Compound & Symmetry & System & Method & Remark & Result & experimental value \\
\hline
NaRhSe₂ & R-3m & - & PBEsol & - & lowest optical phonon at the zone centre (negative if imaginary) 113.0 cm⁻¹ & - \\
beta-gallium mononitride & - & shear strain of +3.6% between the [110] and [001] directions & DD-r²SCANH & - & calculated smallest direct gap 3.189 eV & unstrained GaN (zincblende, F-43m): band gap 3.3 eV (0 K) \\
ScRhPt₂ & P4/mmm & - & r2SCAN & - & energy of formation -0.99 eV per atom & - \\
MgTiF6 & C2/m & - & r²SCAN+D3(BJ)-ATM & - & energy of formation -3.77 eV per atom & - \\
trititanium tetranitride (Ti₃N₄) & C2/m & - & PBEsol & doubtful: two programs disagree under PBEsol & energy of formation -1.58 eV per atom & - \\
Ti4NbCo5 & P4/mmm & - & AM05 & - & net moment 0.34 μB per atom & - \\
LaTi₂Ga₂ & I4/mmm & lattice parameters set to LaSc₂Ga₂ values & PBEsol & without LO-TO splitting & top optical phonon 198 cm⁻¹ & - \\
PdIn & Pnma & - & PBEsol & - & lowest optical phonon at the zone centre (negative if imaginary) 63.55 cm⁻¹ & - \\
Ga₄C₃ & R-3m & ε_biax = -0.8% in the (0001) plane & PET-OMat-S (machine-learned potential) & - & volume 12.5 Å³ per atom & - \\
ordered Cd₀.₂₅Hg₀.₅Mg₀.₂₅S & Cm & - & HSE06 & - & density 5.537 g/cm³; mean distance to the nearest neighbour 2.504 Å; lattice constant a 13.72 Å; lattice constant b 4.148 Å; lattice constant c 7.135 Å; β of the conventional cell 100.2 ° & - \\
strontium superoxide (SrO₄) & P2/m & - & rVV10 & - & density of states within about 0.2 eV of the Fermi level 1.180 states/eV per atom & - \\
wurtzite AlN & P63mc & -0.5% uniaxial strain along [0001] & PET-OMat-S (machine-learned potential) & - & volume 10.6 Å³ per atom & unstrained AlN (P63mc): volume 10.43 Å³/atom (diffraction) \\
NiSn & P2₁/m & lattice parameters set to CuSn values & SevenNet-l3i5 (machine-learned potential) & without LO-TO splitting & top optical phonon 159 cm⁻¹ & - \\
CoMn₃Ni₄ & P4/mmm & ε_[110] = +0.8%, uniaxial & OFR2 & not the ground state & calculated band gap 0.00 eV & - \\
NbCo₃ & Fmmm & - & PBEsol+SOC & - & net moment 0.56 μB per atom & NbCo3 (C15, Fd-3m): saturation moment per atom 0.128 μB \\
anhydrous lithium hydroxide (LiOH) & Ama2 & - & MACE-MPA-0 (machine-learned potential) & - & volume 8.3 Å³ per atom & LiOH (P4/nmm): volume 9.08 Å³/atom (diffraction) \\